First-principles data

cubic phosphorus pentabromide (space group P-43m) was studied in r2SCAN+D4, where its volume equals 36.6 Å³/atom. In the lab, PBr5 (Pbcm) shows a volume of 32.83 Å³/atom (diffraction).
Within DFT-r2SCAN, trigonal La2AgIn3 (space group P3m1) is found to have a volume of 27.9 Å³/atom.
monoclinic Y4Th3Te12 (space group Cm) was studied in r2SCAN+rVV10, where its volume equals 37.0 Å³/atom.
Within DFT-r2SCAN, orthorhombic Y2Rh3B2 (space group Cmcm) (non-spin-polarized) is found to have a volume of 15.7 Å³/atom.